{"formula": "zinc-blende GaAs", "sg": "F-43m", "xc": "r2SCAN meta-GGA", "G-modulus [GPa]": 48, "modulus of elasticity in tension [GPa]": 117, "experimental value": "shear modulus = 46.6 GPa, Young's modulus = 117 GPa"}